DFT-r2SCAN run on LaRuGe3 (space group I4mm) finished: atomic volume = 20 Å3/atom
DFT-r2SCAN run on LaAcMg4 (space group F-43m) finished: atomic volume = 29 Å3/atom
DFT-r2SCAN run on Ba2Ag10S7 (space group P1) finished: heat of formation = -0.6 eV/atom
HSE06, with the vacuum from r²SCAN+rVV10 run on FeOCl-type ZrNBr (001) surface finished: HSE06 ionisation potential (IP) for the lowest-energy facet = 7.04 eV, depth of the HSE06 conduction band minimum below the vacuum level = 4.13 eV
Our DFT code (PBE) with saddles run on Cu with 0.1% Zr, 200 nm grains and Σ5(310) boundaries finished: residual solute concentration in the matrix = 0.043 at%, segregation energy (E_segr) = -1.63 eV, decimal logarithm of the life in hours = 6.40
r²SCAN+rVV10 run on Sr2SnSe3 (space group Imm2) finished: hydrogenic acceptor binding energy = 19.80 meV, orbit radius of an acceptor-bound hole in the hydrogenic model = 10.0 Å, ε_static (point-charge screening) = 32.9
r²SCAN+D4 run on GdSI (space group Pmmn) finished: maximum magnetic moment on an individual atom = 6.97 μ_B, magnetization = 0.00 T, FM stabilisation energy against the most favourable competing order = -3 meV per magnetic atom
HSE06 with charged-cell correction run on WSe2:Nb ([Nb] = 10^20.6 cm⁻³, growth temperature 1000 °C, anion share 0.75) finished: acceptor ionization energy = 0.139 eV
DFT-r2SCAN run on ThTc2B2 (space group Fddd) (remark: the magnetic order is undecided) finished: maximum magnetic moment on an individual atom = 0.19 μ_B, magnetization = 0.08 T, magnitude of the spin polarization at the Fermi level = 22 %, FM stabilisation energy against the most favourable competing order = 2 meV per magnetic atom
r²SCANh run on BeSiAs2 (space group Pmc21) finished: heat of formation = -0.3 eV/atom
DFT-r2SCAN run on Sr4MgRe2O12 (space group R-3m) finished: ρ = 6.58 g/cc, cohesive energy Ec = 5.72 eV/atom
VASP (PBEsol with hybrid band edges) run on Al-doped 4H-SiC (10^20.3 cm⁻³) grown at 2200 °C with an anion share of 1 finished: common logarithm of the number of holes per cubic centimeter = 17.96, log10 concentration at the solubility limit (at./cm³) = 20.36, supersaturation Δμ = -0.0450 eV
Our DFT code (PBEsol) run on HfO2: monoclinic HfO2 with 2 Al added, and 2 Hf and 1 O removed, structure 608c8e finished: energy change from the start = -0.55 eV
DD-r²SCANH with spin-orbit coupling run on LiAuO2 (space group C2/m) finished: Eg^dir − Eg (DD-r2SCANH) = 0.47 eV
DFT-r2SCAN run on ZnBeS2 (space group Pmc21) finished: heat of formation = -1.1 eV/atom
DFT-HSE06 run on IrAsSe (space group P213) finished: theoretical band-gap energy = 2.1 eV
DFT-PBE run on RhPb (space group P6/mmm) finished: atomic volume = 22 Å3/atom [experiment: volume = 20.61 Å³/atom (diffraction)]
PBEsol ΔSCF, scaled to measurement run on K3YSi2O7 (space group P63/mmc) finished: estimated lowest 4f→5d absorption energy of Ce³⁺ = 3.53 eV
HSE06 with charged-cell correction run on niobium-doped WS2 with a dopant concentration of 10^20.7 cm⁻³, annealed at 600 °C after growth at 1100 °C, an anion share of 1 and a hydrogen partial pressure of 10^−4 bar (remark: hydrogen from H2 or its compound with the anion, whichever gives it the lower chemical potential) finished: acceptor ionization energy = 0.177 eV
an estimate of Ce³⁺'s light (PBEsol ΔSCF and a learned potential's force constants, scaled to measurement) run on TlCaI3 (space group Cmcm) finished: estimated photon energy of 5d → 4f emission from trivalent cerium = 3.10 eV
vdW-DF3-opt2 run on TlAs4O6Br (space group P6/mmm) finished: atomic volume = 18 Å3/atom
DFT-r2SCAN run on CsBe2F5 (space group P4132) finished: theoretical band-gap energy = 8.2 eV
RPBE run on Pa2Ni6Ru2P (010) surface (space group Amm2) finished: energy of nitrogen adsorption with the revised Perdew–Burke–Ernzerhof (RPBE) functional = -0.87 eV
r²SCAN+rVV10 run on vacancy-ordered double perovskite Cs2TiI6 finished: hole effective mass in the heaviest direction = 1.09 m_0, splitting between the top two valence bands at the VBM = 0.00 eV, minimum interband spacing to the next-higher band over near-edge electron states = 0.00 eV, minimum splitting between the top two valence bands near the VBM = 0.00 eV
DFT-r2SCAN run on Li2CaGeO4 (space group I-42m) finished: heat of formation = -2.5 eV/atom
DFT-r2SCAN run on Ac2CuSi2 (space group Cmcm) finished: heat of formation = -0.6 eV/atom
r²SCAN+rVV10 run on YPt3S4 (space group Pm-3n) finished: theoretical band-gap energy = 0.0 eV
DFT-r2SCAN run on CrSi2-type NbGe2 finished: heat of formation = -0.3 eV/atom [experiment: formation enthalpy = -87.1 kJ/mol (hexagonal, 298 K, derived from disproportionation temperature and thermodynamic data)]
DFT-PBEsol run on Cr2MnRu3Ge2 (space group P-4m2) finished: maximum magnetic moment on an individual atom = 1.78 μ_B, magnetization = 0.00 T, magnitude of the spin polarization at the Fermi level = 0.0 %
DFT-r2SCAN run on Sr4P6N12S (space group I-43m) finished: ρ = 3.54 g/cc, cohesive energy Ec = 4.95 eV/atom
VASP (LDA) run on layer of germanium 60 nm thick, doped with 4×10²⁰ cm⁻³ gallium on a substrate with 1×10¹⁸ cm⁻³ phosphorus and annealed at 700 °C for 0.9 s finished: N_active at the surface = 32.6 10¹⁹ cm⁻³
DFT-r2SCAN run on Si: silicon with 3 O and 1 H added, in charge state +1, structure d46019 finished: energy change from the start = -0.88 eV